DFT results

Compound, Symmetry, Case, lab value, Functional, Result
Nb₃Mo₃N₄, P4mm, "C(N) center (site 1 of 4), 25% C substitution", -, PBEsol, cell length a 3.039 Å; unit cell dimension c 12.47 Å; average bond length at the dopant site (6 nearest neighbors) 2.166 Å; relative variation of the volume per atom 1.140 %
otavite (CdCO₃), -, -, "a = 4.92, c = 16.295 Å (powder XRD), density 5.0265 g/cm³ (calcite type (otavite), 299 K, X-ray diffraction)", PBEsol, cell length a 4.960 Å; unit cell dimension c 16.18 Å; density 4.984 g/cc; mean NN distance 1.495 Å; mean interatomic distance between cadmium and its 6 nearest neighbouring atoms 2.296 Å
InGa₂Se₃, P3m1, -, -, PBE+D3(BJ), cell length a 3.859 Å; unit cell dimension c 24.17 Å
InAl2BP4, P3m1, -, -, r2SCAN, cell length a 3.769 Å; unit cell dimension c 12.69 Å